Simulation summary

Q: What does r²SCAN give for intermetallic Li4CaZn2 in R-3m?
A: The bulk modulus B is 25 GPa.

Task: estimate the r²SCAN result for AcOF in F-43m.
Answer: bulk modulus B 115 GPa

Q: What does r²SCAN give for yttrium scandium thallium oxide (Y2Sc2Tl2O) in I4/mmm?
A: The bulk modulus B is 83 GPa.

Q: What does r²SCAN give for intermetallic CoAl4 in Cmmm?
A: The bulk modulus B is 118 GPa.

Q: What does r2SCAN+U give for Ba4Cu2O7 in C2/m?
A: The bulk modulus B is 65 GPa.

Q: What does r²SCAN give for lanthanum zirconium nitride (La4ZrN5) in C2/m?
A: The bulk modulus B is 130 GPa.

Q: What does r2SCAN+rVV10 give for Sn2SeS in P21/m?
A: The bulk modulus B is 32 GPa.

Q: What does r²SCAN give for HfZr2Zn in Cmcm?
A: The bulk modulus B is 104 GPa.

Task: estimate the r²SCAN result for silver zinc gallium sulfide (AgZnGaS3) in Cm.
Answer: bulk modulus B 71 GPa

Q: What does r²SCAN give for D022 HfGa3 in I4/mmm?
A: The bulk modulus B is 114 GPa.

Task: estimate the r²SCAN result for intermetallic MgTi3Ni4 in R-3m.
Answer: bulk modulus B 144 GPa

Task: estimate the r²SCAN result for rhenium germanide (ReGe2) in C2/m.
Answer: bulk modulus B 172 GPa

Q: What does r²SCAN give for vanadium carbide (V2C) in P-3m1?
A: The bulk modulus B is 236 GPa.

Task: estimate the GGA-PBEsol result for intermetallic Pd5Pt2 in C2/m.
Answer: bulk modulus B 229 GPa

Q: What does r2SCAN+rVV10 give for BaB6 in Pm-3m?
A: The bulk modulus B is 152 GPa.

Q: What does r²SCAN give for hafnium gallium antimonide (Hf2GaSb3) in P-4m2?
A: The bulk modulus B is 101 GPa.

Task: estimate the r2SCAN+rVV10 result for Na2H4TeO6 in C2/c.
Answer: bulk modulus B 44 GPa

Task: estimate the r²SCAN result for Pb2UO2(PO4)2 in P-1.
Answer: bulk modulus B 45 GPa

Q: What does r2SCAN+rVV10 give for lithium calcium nickel phosphide (LiCaNi2P2) in P-3m1?
A: The bulk modulus B is 104 GPa.

Q: What does r2SCAN+rVV10 give for silver beryllium tin telluride (Ag2BeSnTe4) in I-4?
A: The bulk modulus B is 49 GPa.

Q: What does r2SCAN+rVV10 give for CaAu6Bi2 in P3m1?
A: The bulk modulus B is 109 GPa.

Task: estimate the r²SCAN result for Hf4Ni3Rh in Pmm2.
Answer: bulk modulus B 165 GPa

Q: What does r2SCAN+rVV10 give for Cu2HgSnS4 in I-42m?
A: The bulk modulus B is 75 GPa.

Task: estimate the r2SCAN+D4 result for intermetallic Ho4Ir3 in R-3m.
Answer: bulk modulus B 118 GPa

Q: What does r²SCAN give for Cr4Ga2CN in P-3m1?
A: The bulk modulus B is 143 GPa.

Q: What does r²SCAN give for radium strontium oxide (RaSr2O3) in P-3m1?
A: The bulk modulus B is 82 GPa.

Task: estimate the r2SCAN+U+rVV10 result for CuGa2(SeO3)4 in P21/c.
Answer: bulk modulus B 31 GPa

Q: What does r2SCAN+rVV10 give for yttrium hafnium sulfide (Y2HfS5) in Pnma?
A: The bulk modulus B is 95 GPa.

Task: estimate the r²SCAN result for calcium nitride (Ca2N) in R-3m.
Answer: bulk modulus B 37 GPa
In the lab, Ca2N (R-3m) shows a bulk modulus of 45 GPa (synchrotron powder XRD in a diamond-anvil cell at room temperature).

Task: estimate the r²SCAN result for calcium lead titanium oxide (CaPbTi2O6) in Amm2.
Answer: bulk modulus B 91 GPa

Q: What does r²SCAN give for Cu2HgSnTeS3 in Cm?
A: The bulk modulus B is 63 GPa.

Task: estimate the r²SCAN result for intermetallic GdAu in Cmcm.
Answer: bulk modulus B 85 GPa